Computed values

| Formula | Space group | Case | Theory | Remark | Result | measured |
|---|---|---|---|---|---|---|
| TiMoAl4 | P2/c | - | BLYP | - | density of states N(E) averaged over approximately E_F ± 0.4 eV 0.690 states/eV per atom | - |
| cadmium manganese sulfide CdMnS2 | P3m1 | - | PET-OMat-S (machine-learned potential) | not the ground state | lowest optical-branch frequency at the BZ center (negative for an imaginary mode) 49.60 cm-1 | - |
| MnSe (manganese selenide) | P63/mmc | in the MnTe lattice | DFT-LDA | - | calculated E_gap 0.61 eV | unstrained MnSe (NaCl type, Fm-3m): band gap 2.5 eV |
| willemite-II silicon nitride | - | - | PBE+D3(BJ) | - | calculated minimum vertical band gap 4.263 eV | Si3N4 (Fd-3m): band gap 4.85 eV (powder, soft X-ray emission and absorption) |
| hcp Ru | P63/mmc | - | rev-vdW-DF2 | - | density of states N(E) averaged over approximately E_F ± 0.2 eV 0.795 states/eV per atom; mean magnitude of the group velocity on the Fermi surface 6.838 10⁵ m/s | - |
| Ta2NbC3 | I4/mmm | +1.5% shear strain between [100] and [001] | GGA-PBE | - | avg. NN distance r_NN 2.223 Å; shortest C–neighbor distance in the first coordination shell 2.207 Å; longest C–neighbour distance in the first coordination sphere 2.269 Å | - |
| scandium aluminum nitride ScAlN2 | P4/mmm | under biaxial strain of -0.8% in the (110) plane | GGA-PBEsol | - | strain along the (110) plane normal 0.499 % | - |
| scheelite-type NaO4I | I41/a | +1.5% biaxial strain in the (001) plane | GGA-PBE | - | unit cell dimension a 5.514 Å; c-axis length 12.04 Å; volumetric mass density 3.879 g cm⁻³; avg. NN distance r_NN 1.940 Å; shortest Na–neighbor distance in the first coordination shell 2.630 Å; longest Na–neighbour distance in the first coordination sphere 2.642 Å | unstrained NaO4I (scheelite type, I41/a): a = 5.32, c = 11.93 Å; unstrained NaO4I (tetragonal, I41/a): density 4174 kg/m³ (298 K) |